{"compound": "LiLa6Al3Se14", "space_group": "No. 143", "method": "HSE", "computed band gap E_g [eV]": 2.8}
{"compound": "K2CaTiO4", "space_group": "No. 82", "method": "HSE", "computed band gap E_g [eV]": 5.3}
{"compound": "La3ZrO", "space_group": "No. 221", "system": "spin-unpolarized", "method": "r²SCAN", "computed band gap E_g [eV]": 0.0}
{"compound": "CaGa4", "space_group": "No. 139", "method": "r²SCAN", "computed band gap E_g [eV]": 0.0}
{"compound": "TlAuCl4", "space_group": "C2/c", "method": "HSE", "computed band gap E_g [eV]": 2.3}
{"compound": "LiBaP", "space_group": "No. 187", "method": "HSE", "computed band gap E_g [eV]": 1.4}
{"compound": "Cs2BeSiS4", "space_group": "No. 5", "method": "r2SCAN+rVV10", "computed band gap E_g [eV]": 3.9}
{"compound": "La4O4SeS", "space_group": "P-3m1", "method": "DD-r2SCANH with spin-orbit coupling", "computed band gap E_g [eV]": 3.9}
{"compound": "AgNbMoO6", "space_group": "No. 4", "method": "HSE", "computed band gap E_g [eV]": 3.5}
{"compound": "RbCaRhH6", "space_group": "No. 216", "method": "HSE", "computed band gap E_g [eV]": 4.2}
{"compound": "Th3TlC", "space_group": "Pm-3m", "method": "r²SCAN", "computed band gap E_g [eV]": 0.0}
{"compound": "chalcopyrite CaGeN2", "method": "HSE", "computed band gap E_g [eV]": 4.1}
{"compound": "Na2(NO3)(OH)", "space_group": "Cm", "method": "HSE", "computed band gap E_g [eV]": 4.4}
{"compound": "Li2NiF4", "space_group": "Imma", "method": "r2SCAN+U", "computed band gap E_g [eV]": 5.2}
{"compound": "rubidium germanium chloride (RbGeCl3)", "space_group": "No. 160", "method": "HSE", "computed band gap E_g [eV]": 3.3, "experiment": "RbGeCl3 (P21/m): optical gap 3.9 eV (powder, UV-visible absorption edge)"}
{"compound": "Cs4SnSiP4", "space_group": "C2", "method": "an optimally tuned hybrid with spin-orbit coupling", "computed band gap E_g [eV]": 2.2}